{"compound": "epsilon-Ti2N", "space_group": "P42/mnm", "system": "+1.6% uniaxial strain along [110]", "method": "r2SCAN", "density of states within about 0.2 eV of the Fermi energy [states/eV per atom]": 0.458, "free-carrier plasma energy averaged over all directions [eV]": 3.844, "(ρλ)_avg over directions [10⁻¹⁶ Ω m²]": 13.13, "E_strain [meV per atom]": 3.499, "σ (uniaxial, tension positive) [GPa]": 5.660}
{"compound": "Ba2ZnMoO6", "space_group": "#225", "method": "PET-OMAD-S (machine-learned potential)", "V/N [A^3/atom]": 13.2}
{"compound": "fcc Ca", "space_group": "Fm-3m", "method": "PBE", "V/N [A^3/atom]": 42.2, "experiment": "volume = 43.34 Å³/atom (diffraction)"}
{"compound": "delafossite AgInO2", "system": "pressurized to 10 GPa", "method": "PBEsol", "V/N [A^3/atom]": 13.6, "experiment": "AgInO2 (R-3m) at ambient pressure: volume = 14.63 Å³/atom (diffraction)"}
{"compound": "O3-NaScO2", "space_group": "#166", "system": "under biaxial strain of +1% in the (0001) plane", "method": "PBEsol", "lowest q = 0 optical phonon frequency ν_opt (minus sign if imaginary) [cm⁻¹]": 163.1, "mean κ_lat (T = 300 K) [W/(m·K)]": 10.12, "phonon thermal conductivity κ_ph in the plane normal to c at 300 K [W/(m·K)]": 12.55, "isotropic average of the lattice thermal conductivity tensor at 300 K in the absence of isotopic disorder [W/(m·K)]": 10.12}
{"compound": "LiBGeO4", "space_group": "#82", "system": "pressurized to 3 GPa", "method": "PBEsol", "remark": "without LO-TO splitting", "maximum zone-center phonon frequency (no LO-TO splitting) [cm⁻¹]": 943}
{"compound": "TaNb", "space_group": "Pm-3m", "system": "on the lattice of TaMo", "method": "PBEsol", "density of states within about 0.2 eV of the Fermi energy [states/eV per atom]": 1.329, "avg. Fermi velocity v_F [10⁵ m/s]": 5.846, "free-carrier plasma energy averaged over all directions [eV]": 9.932, "(ρλ)_avg over directions [10⁻¹⁶ Ω m²]": 3.720}
{"compound": "AlAs", "system": "uniaxial [111] strain of -2%", "method": "HSE06@PBE", "calculated E_gap [eV]": 1.92, "experiment": "unstrained AlAs (F-43m): band gap = 2.16 eV (approximate)"}
{"compound": "RbCl", "space_group": "#166", "method": "PBEsol", "a-axis length [Å]": 5.498, "c-axis lattice parameter [Å]": 6.735, "density ρ [g/cm^3]": 3.417, "mean nearest-neighbour (NN) spacing [Å]": 3.367, "average distance d_avg from Rb to the 8 nearest atoms [Å]": 3.367, "experiment": "RbCl (cubic, Fm-3m): density = 2.76 g/cm³ (298 K)"}
{"compound": "PdTi", "space_group": "#123", "method": "LDA", "calculated E_gap [eV]": 0.00}
{"compound": "α-Sn", "system": "pressurized to 2 GPa", "method": "LDA", "V/N [A^3/atom]": 32.9, "experiment": "Sn (Fd-3m) at ambient pressure: volume = 34.19 Å³/atom (diffraction)"}
{"compound": "MgZnTe2", "space_group": "P-4m2", "system": "+0.5% biaxial strain in the (001) plane", "method": "PBEsol", "(001) out-of-plane strain [%]": -0.604}